Computed values

Experiment gives unstrained TiO2 (anatase, I41/amd) a hole mass of 0.8 m_e (298 K). titanium dioxide(B) (under biaxial strain of +2.4% in the (001) plane) was studied in GFN1-xTB (tight binding) (remark: doubtful), where its hole effective mass (harmonic mean over directions) equals 2.804 m₀. MgZn2O3 (magnesium zinc oxide) (space group Cmc2_1, #36) (under biaxial strain of -3% in the (001) plane) was studied in PET-MAD-S 1.6 (machine-learned potential), where its volume equals 11.4 Å³/atom. Within HSE06@PBE, InAl5N6 (indium aluminum nitride) (space group P3m1, #156) (P = 10 GPa) is found to have a computed band gap of 2.74 eV. Within r2SCAN+rVV10, InGaSSe (space group P-6m2, #187) is found to have a computed smallest valence-to-conduction band gap at the same k-point of 1.155 eV. Measurements on unstrained HgSe (F-43m) find a highest zone-centre phonon of 133 cm⁻¹ (90 K, Raman scattering). zinc-blende mercury selenide (under biaxial strain of -2.4% in the (111) plane) was studied in DFT (r2SCAN) (remark: without LO-TO splitting), where its highest optical phonon frequency at Γ equals 127 cm⁻¹. EuPtAlGe2 (europium platinum aluminum germanide) (space group Imm2, #44) was studied in MACE-MPA-0 (machine-learned potential), where its volume equals 20.3 Å³/atom. Within DFT (PBEsol), InAl2As3 (indium aluminum arsenide) (space group Cm, #8) (using the InAl2P3 cell parameters) is found to have an average distance from each atom to its closest neighbor of 2.396 Å and an average distance from the As site to its 4 nearest neighbors of 2.428 Å. Within WC, Cs2TaNbO6 (cesium tantalum niobium oxide) (space group Pmm2, #25) (under biaxial strain of -3.6% in the (001) plane) is found to have a volume of 17.2 Å³/atom. Within DFT (PBEsol), Cs2SnGeBr6 (space group P4/m) is found to have a volume of 35.6 Å³/atom. When CrB2 (P6/mmm) at ambient pressure is measured, the volume is 7.82 Å³/atom (diffraction). Within MACE-MPA-0 (machine-learned potential), AlB2-type CrB2 (space group P6/mmm) (at 4 GPa) is found to have a volume of 7.4 Å³/atom. KMnSO4 (space group Pnma) was studied in PBE+U, where its a-axis length equals 10.17 Å, its unit-cell edge length b equals 5.040 Å and its c lattice constant equals 9.335 Å. Within PET-OMat-S (machine-learned potential), intermetallic CoNiCu (space group I4mm, #107) (under biaxial strain of -2% in the (100) plane) is found to have a strain energy of 9.352 meV/atom and a mean biaxial stress (tension positive) of -6.887 GPa. Sr2HfSnO6 (strontium hafnium tin oxide) (space group P4/mbm, #127) was studied in MACE-MPA-0 (machine-learned potential), where its formation energy from the elements equals -2.97 eV per atom. Within PBE+D3(BJ), TaMoSe4 (tantalum molybdenum selenide) (space group P-3m1, #164) is found to have an electronic DOS in a window of about ±0.4 eV centered on the Fermi energy of 0.352 states/eV per atom. Within HSE06@PBE, orthorhombic zinc silicon nitride (space group Pna2_1, #33) is found to have a computed smallest valence-to-conduction band gap at the same k-point of 5.197 eV. Ba2Si (space group Fm-3m) (-0.75% biaxial strain in the (001) plane) was studied in DFT (PBE), where its volume equals 42.3 Å³/atom.